1. MnTiF6 (space group Fm-3m), (110) surface, ending in 2 F over MnTiF2, from the bulk band edges: HSE ionization energy 8.44 eV
2. W3MoSe8 (space group P-6m2), (0001) surface, ending in Se over W, Se, Se and Mo, from the bulk band edges: r²SCAN+rVV10 ionization energy 5.05 eV
3. zinc-blende aluminium arsenide (space group F4̄3m), C_As–O_As pair: HSE metastable transition level above valence band (0/-1) 1.92 eV, metastable transition level below conduction band (0/-1) 0.17 eV, metastable transition level above valence band (-1/-2) 1.74 eV, metastable transition level below conduction band (-1/-2) 0.35 eV
4. MnRh₅Al₄(100) (space group P4/mmm), outermost layer MnAl₄, subsurface 5 Rh: r²SCAN work function 3.52 eV
5. Li₃Zn₂SbO₆ (space group C2/m), Er_Li center, Wyckoff position 4g (0, 0.33, 0), chemical potential limit giving the lowest defect formation energy: r²SCAN with HSE06 band edges formation energy with Fermi level at valence band top (charge +2) -4.22 eV, formation energy with Fermi level at valence band top (charge 0) 3.70 eV
6. NiAs-type CrSe (space group P63/mmc), (10-10) surface, ending in Se over 2 Cr: r²SCAN tensile surface stress averaged over directions 2.1 N/m
7. Dy₂Ni₃B₆(110) (space group Cmmm), outermost layer 2 B, subsurface Dy: r²SCAN work function 4.35 eV
8. orthorhombic lanthanum gallium oxide (space group Pnma), Cl_O center, Wyckoff 4c, x = -0.01, y = 0.25, z = 0.93: r²SCAN with HSE06 band edges (remark: further charges may be stable) unpaired electrons (charge +1) 0.00, unpaired electrons (charge 0) 1
9. tetragonal diplatinum silicide(101), outermost layer Pt, subsurface Si: r²SCAN work function 4.96 eV; vs measured: Pt2Si (I4/mmm): work function 5.17 eV (photoemission in ultrahigh vacuum)
10. GeAs (space group R3m): r²SCAN+rVV10 volume 24.1 Å³ per atom
11. MnCrSe₄ (space group P2/m): r²SCAN+rVV10 exfoliation energy 25.2 meV/Å², exfoliation energy 91 meV/atom, layer states at Fermi level 0.30 per eV per atom, layer work function 5.86 eV, layer net moment 5.37 μB per formula unit
12. InGaZnO4 (space group P2/m), Al on Zn's site next to a vacancy of Zn, an ordered alloy: PBE0 binding energy (positive if they attract) (Al_Zn(+1) + v_Zn(-2) → Al_Zn–v_Zn(-1)) 0.92 eV
13. rubidium triiodide (space group Pnma), Hᵢ center: r²SCAN+rVV10 with HSE06 band edges unpaired electrons (charge +1) 0.00, unpaired electrons (charge 0) 1, unpaired electrons (charge -1) 0.00
14. ZrCuSiAs-type LaZnAsO, v_O center, at the allowed chemical potentials that minimize its formation energy: r²SCAN with HSE06 band edges (remark: further charges may be stable) formation energy with Fermi level at valence band top (charge +2) -0.07 eV, formation energy with Fermi level at valence band top (charge +1) 0.46 eV
15. rubidium molybdenyl iodate (space group Pna2₁), Ta_Mo center: r²SCAN with HSE06 band edges emission width at 300 K (electron capture at charge 0) 0.67 eV
16. Ag2ZrF6 (space group P42/mnm), (001) surface, ending in Ag over 2 F, from the bulk band edges: r²SCAN electron affinity 2.98 eV